Q: What does PBE give for V substituting for Ge in SiGeO4 (space group Pnc2) (1 in 4) (remark: doubtful)?
A: The energy of substitution is -2.01 eV.

Q: What does PBE give for antifluorite Li2O(111) surface (16.0-Å-thick slab)?
A: The ionization energy is 3.94 eV.

Task: estimate the WC result for C15 ZrMo2 (space group Fd-3m).
Answer: average DOS within approximately ±0.4 eV of the Fermi level 0.651 states/eV per atom

Q: What does r2SCAN give for MoAlGe (space group P3212)?
A: The calculated bandgap is 0.00 eV.

Q: What does MACE-MPA-0 (machine-learned potential) give for hexagonal ordered NiAs0.5Sb0.5(11-20) surface (space group P-6m2, #187) (9.4-Å-thick slab)?
A: The γ_surf is 0.87 J m⁻².

Q: What does r2SCAN give for indium substituting for aluminum in cubic MoRu2Al intermetallic (space group Fm-3m, #225) (1/8 substitution)?
A: The average DOS within approximately ±0.4 eV of the Fermi level is 0.759 states/eV per atom.

Task: estimate the r2SCAN result for rhombohedral LaLuCO (space group R3m, #160) (remark: doubtful: it includes the strain energy of another functional's geometry).
Answer: formation energy from the elements -1.80 eV/atom

Q: What does r2SCAN+rVV10 give for a two-dimensional crystal of monoclinic cadmium iron bromide (CdFeBr4) (space group C2/m, #12) (number of layers: 1)?
A: The calculated bandgap is 0.00 eV.

Task: estimate the PBEsol result for a neutral Hf vacancy in SrHfRu2Si2 (space group P4mm) (24-atom cell).
Answer: average DOS within approximately ±0.4 eV of the Fermi level 0.605 states/eV per atom

Q: What does PBE give for the (101) surface of Ta2Si (space group I4/mcm) (9.8 Å film)?
A: The γ_surf is 2.58 J m⁻².

Task: estimate the PBEsol result for a (010)-oriented surface of monoclinic CoNiAl5 intermetallic (space group Cm, #8) (7.0-Å-thick slab).
Answer: γ_surf 1.39 J m⁻²

Q: What does PBE give for the (100) surface of NbV (space group Cmmm) (4.8 Å film)?
A: The average DOS within approximately ±0.2 eV of the Fermi level is 1.057 states/eV per atom.

Q: What does PBE give for the (11-20) surface of CuPt-ordered Ga2PAs (space group R3m) (7.8 Å film) (remark: doubtful: it includes the strain energy of another functional's geometry)?
A: The γ_surf is 0.60 J m⁻².

Q: What does PBEsol give for a neutral Si-on-Ge antisite (next to 4 Ge) in Ge2Si3 (space group Cm) (30-atom cell, Si-rich)?
A: The formation energy is 0.03 eV.

Q: What does PBEsol give for a (11-20)-oriented surface of trigonal indium gallium arsenide (InGa2As3) (space group P3m1, #156) (4.1-Å-thick slab)?
A: The conduction band minimum below the vacuum level is 3.69 eV.

Task: estimate the PBE result for the (11-20) surface of PbSb2O6-type SrSb2O6 (space group P-31m) (10.7 Å film).
Answer: calculated smallest direct gap 2.004 eV

Q: What does PBE give for a (100)-oriented surface of monoclinic ruthenium nickel germanide (RuNiGe2) (space group P21, #4) (4.8-Å-thick slab)?
A: The γ_surf is 1.32 J m⁻².

Task: estimate the PBE result for a neutral vacant platinum site in half-Heusler MgPtSb (pure-element reservoirs, 24-atom supercell).
Answer: formation energy 1.92 eV

Task: estimate the PBE result for tetragonal ordered Al0.5Ga0.5As(100) surface (space group P-4m2, #115) (14.3-Å-thick slab).
Answer: conduction band minimum below the vacuum level 4.25 eV

Task: estimate the PBE result for InSb-I(110) surface (7.0-Å-thick slab).
Answer: mean nearest-neighbor separation 2.869 Å, z_max − z_min of the slab's atomic positions 5.235 Å and min. internuclear distance 2.856 Å

Task: estimate the PBEsol result for monoclinic Hg4S2SeTe(010) surface (space group Cm, #8) (10.8-Å-thick slab).
Answer: γ_surf 0.16 J m⁻²

Q: What does MACE-MPA-0 (machine-learned potential) give for neutral antisite aluminum on the indium sublattice in monoclinic indium gallium aluminum nitride (InGaAl2N4) (space group Pm, #6) (pure-element reservoirs, 32-atom supercell)?
A: The formation energy is -3.52 eV.

Q: What does PBE give for Mn substituting for Ti in Ti2CoNiSi8 (space group Cmmm) (1 in 4) (remark: doubtful)?
A: The total spin magnetic moment of the cell is 0.000 Bohr magnetons and the largest local spin magnetic moment μ_spin is 0.000 Bohr magnetons.

Task: estimate the PBEsol result for B substituting for C in Mo3Al2C (space group P4132) (1 in 4).
Answer: energy of substitution -0.11 eV

Q: What does PBE give for TeMoO6 (space group P4/mmm) (remark: doubtful: it includes the strain energy of another functional's geometry)?
A: The formation energy from the elements is -1.18 eV/atom.

Q: What does PBE give for In2Ga2As2SbP (space group Pm) (remark: doubtful: it includes the strain energy of another functional's geometry)?
A: The excess enthalpy over a mechanical mixture of Pmn21 InGaAsSb and Pmn21 InGaAsP is 14.84 meV atom⁻¹.

Task: estimate the HSE06@PBE result for trigonal ordered Cd0.5Zn0.5Se(11-20) surface (space group P3m1, #156) (8.2-Å-thick slab).
Answer: calculated smallest direct gap 2.608 eV
Measurements on bulk Cd0.5Zn0.5Se (alloy, F-43m) find a band gap of 2.1 eV (experimental value quoted from Adachi's 2009 compilation).

Task: estimate the PBE+D3(BJ) result for phosphorus substituting for sulfur (next to 3 Mo) in hexagonal tantalum molybdenum sulfide (TaMoS4) (space group P-6m2, #187) (1/16 substitution) (remark: doubtful).
Answer: average DOS within approximately ±0.4 eV of the Fermi level 0.442 states/eV per atom

Q: What does PW91 give for orthorhombic yttrium aluminum nitride (YAl3N4) (space group Cmmm, #65)?
A: The volume per atom is 10.2 Å³ per atom.

Q: What does PBE+D3(BJ) give for a two-dimensional crystal of trigonal platinum sulfide (PtS2) (space group P-3m1, #164) (2 ML)?
A: The ionization energy is 5.51 eV.

Q: What does PET-OMat-S (machine-learned potential) give for orthorhombic ordered AlP0.2Sb0.8 (space group Imm2, #44)?
A: The volume per atom is 28.0 Å³ per atom.

Task: estimate the rev-vdW-DF2 result for Cl substituting for Se (site 4 of 6) in HfTaSe3Te (space group Pm) (1 in 12) (remark: doubtful: it includes the strain energy of another functional's geometry).
Answer: energy of substitution -0.22 eV